DFT results

Compound  Symmetry  Case  lab value  Functional  Remark  Result
zircon-type hafnium(IV) silicate  -  under uniaxial strain of -3% in the [110] direction  unstrained HfSiO4 (I41/amd): thermal conductivity = 11 W/(m K) (polycrystal, 295 K), thermal conductivity = 13.3 W/(m K) (polycrystal, 97.6% dense, 303 K, laser flash and hot disk)  PET-MAD-S 1.6 (machine-learned potential)  -  mean lattice thermal conductivity at 300 K 21.29 W/(m K); lattice thermal conductivity across the c axis at 300 K 19.86 W/(m K); lattice thermal conductivity along the c axis at 300 K 24.15 W/(m K); mean lattice thermal conductivity at 300 K with a single isotope of each element 21.47 W/(m K)
In2AlGaSe4  #1  +1.6% (001) biaxial strain, out-of-plane dimension fixed  -  r2SCAN  -  mean electronic relative permittivity 8.007; long-wavelength refractive index (mean over directions) 2.830
Ga5Sb3Se3  Pmm2  -  -  PBEsol  -  bulk modulus 34 GPa
Ta2HfNbC2  #2  -  -  vdW-DF2  -  volume 15.3 Å³ per atom
CaAu2Si2  #139  at the lattice parameters of CaAu2Ge2  -  HSE06  without LO-TO splitting  highest zone-center phonon frequency 378 cm⁻¹
AlB3N4  P-4m2  at 3 GPa  -  LDA  -  computed band gap 3.26 eV
BaPd2Sn2  C2/m  +2.4% uniaxial strain along [100], other dimensions held  -  HSE06  -  computed band gap 0.00 eV
Hf5In  #123  -  -  r2SCAN  -  density of states within about 0.2 eV of the Fermi level 1.025 states/eV per atom; Drude plasma energy (mean over directions) 3.554 eV; Drude plasma energy (in the basal plane) 4.126 eV; Drude plasma energy (along c) 1.961 eV; resistivity times mean free path, ρλ (mean over directions) 13.41 10⁻¹⁶ Ω m²; resistivity times mean free path, ρλ (in the basal plane) 9.936 10⁻¹⁶ Ω m²
GaAl2BSb4  #25  -  -  r2SCAN  -  lowest optical phonon at the zone centre (negative if imaginary) 55.39 cm⁻¹; mean lattice thermal conductivity at 300 K 27.68 W/(m K); mean lattice thermal conductivity at 300 K with a single isotope of each element 28.45 W/(m K)
Hf3InN  #47  -  -  mBEEF  -  formation energy -0.85 eV per atom
Ga5N3PAs  Imm2  -  -  HSE06  -  formation energy -0.28 eV per atom
Mg4RhAg  #123  -  -  PBEsol+DMFT  -  largest lasting moment of a d shell in the paramagnet 0.039 μB; largest instantaneous moment of a d shell 0.932 μB; mass enhancement of the quasiparticles 1.024